Calculated properties

Compound, Space group, Method, Remark, Average volume per atom [A^3/atom], lab value
BaAl2Ge2, "Fmmm, #69", r²SCAN, doubtful: it relaxed to a cell whose proportions differ from the given one's by over 8%, 24, BaAl2Ge2 (I4/mmm): volume 23.56 Å³/atom (diffraction)
Ca6Mg2O, "Fm-3m, #225", LDA, -, 28, -